In the lab, unstrained Ta2Se (P4/nmm) shows a volume of 18.67 Å³/atom (diffraction). At the BEEF-vdW level, Ta2Se (#129) (-2% biaxial strain in the (001) plane) shows an average volume per atom of 19.4 Å³/atom.

At the MACE-MPA-0 (machine-learned potential) level, BaIrRhO6 (P-31c) shows an average volume per atom of 15.8 Å³/atom.

At the PBEsol level, PbSnTeSe (#25) (-1% uniaxial strain along [100]) shows an average volume per atom of 30.0 Å³/atom.

In experiments on unstrained KTlO (C2/m), the volume is 23.41 Å³/atom (diffraction). According to PBEsol, KTlO (#12) (-1.2% uniaxial strain along [010]) has an average volume per atom of 22.8 Å³/atom.

At the HSEsol level, Mg5In (#38) shows an average volume per atom of 22.4 Å³/atom.

At the rev-vdW-DF2 level, GaBiS (#12) shows an average volume per atom of 27.0 Å³/atom.

At the r2SCAN level, CoNi7Si2Ge2 (#6) shows an average volume per atom of 11.1 Å³/atom.

At the r2SCAN level, Hg2Mg2S3Te (Cm) shows an average volume per atom of 26.7 Å³/atom.